Calculated properties

B$_{2}$AsSb (space group R3m)
functional: LDA
calculated band gap: 0.64 eV

T2-MgAl$_{2}$C$_{2}$, -2% uniaxial strain parallel to [11$\bar{2}$0]
functional: PBEsol
energy relative to the unstrained cell: 3.758 meV/atom
uniaxial stress, positive in tension: -5.318 GPa

delafossite CuScO$_{2}$ (space group R$\bar{3}$m)
functional: PET-OMAD-S (machine-learned potential)
shear modulus (Hill average): 31.97 GPa
Young's modulus (Hill average): 89.24 GPa
elastic constant C11: 202.5 GPa
elastic constant C12: 77.65 GPa
elastic constant C13: 102.8 GPa
elastic constant C33: 378.9 GPa

Ti (space group Fm-3m)
functional: PBE
volume: 17.4 Å³/atom
measured: Ti (P63/mmc): volume = 17.66 Å³/atom (diffraction)

KMgH3 (space group Pm-3m), -0.75% uniaxial strain along [111]
functional: PBEsol
volume: 12.4 Å³/atom
measured: unstrained KMgH3 (Pm-3m): volume = 13.04 Å³/atom (diffraction)

CuZnP (space group F-43m)
functional: PBEsol
formation energy: -0.09 eV/atom

Li$_{4}$Cl$_{3}$F (space group Pm$\bar{3}$m)
functional: PBEsol
remark: doubtful: the cell and its end members may not have kept one structure
energy of mixing from LiF and LiCl in the Fm-3m structure: 110.6 meV/atom

Na$_{2}$BrCl (space group P4/mmm)
functional: LDA
remark: doubtful: it includes the strain energy of another functional's geometry
energy of mixing from NaCl and NaBr in the Fm-3m structure: 12.82 meV/atom

ScAlN$_{2}$ (space group R3m), -0.8% uniaxial strain parallel to [1$\bar{1}$00]
functional: LDA
remark: doubtful: the k-points may have missed a band edge, or a crossing of bands
mean electron effective mass: 1.51 m_e

In2AlP2As (space group I-4m2)
functional: vdW-DF-C09
formation energy: -0.29 eV/atom

CuAu-ordered GaAlAs2 (space group P-4m2)
functional: PET-OMat-S (machine-learned potential)
mean lattice thermal conductivity at 300 K: 33.66 W/(m K)
lattice thermal conductivity across the c axis at 300 K: 34.62 W/(m K)
lattice thermal conductivity along the c axis at 300 K: 31.73 W/(m K)
mean lattice thermal conductivity at 300 K with a single isotope of each element: 34.16 W/(m K)
measured: Al0.5Ga0.5As (alloy, F-43m): thermal conductivity = 11 W/(m K) (alloy)

zinc-blende InP (space group F-43m)
functional: GW (G0W0 from PBE)
calculated band gap: 1.30 eV
measured: band gap = 1.34 eV (zinc blende, 300 K)

NbV (space group Pm$\bar{3}$m)
functional: r2SCAN
density of states within about 0.2 eV of the Fermi level: 1.780 states/eV per atom
mean Fermi velocity: 4.092 10⁵ m/s
Drude plasma energy (mean over directions): 8.315 eV
resistivity times mean free path, ρλ (mean over directions): 3.732 10⁻¹⁶ Ω m²

Nb$_{2}$CGa (space group P6$_{3}$/mmc), fixed Nb$_{2}$CP cell
functional: PBEsol
density of states within about 0.2 eV of the Fermi level: 0.349 states/eV per atom

tetragonal BaO2 (space group I4/mmm), at 2.5 GPa
functional: PBEsol
lattice constant a: 3.739 Å
density: 6.023 g/cm³
mean distance to the nearest neighbour: 1.851 Å
shortest distance from O to its first shell of neighbours: 1.474 Å
longest distance from O to its first shell of neighbours: 1.474 Å
change in volume: -2.881 %
measured: BaO2 (I4/mmm) at ambient pressure: a = 3.802, c = 6.779 Å (diffraction); BaO2 (tetragonal, I4/mmm) at ambient pressure: density = 5.43 g/cm³

Y2ScInN4 (space group R-3m)
functional: HSE06
calculated smallest direct gap: 2.571 eV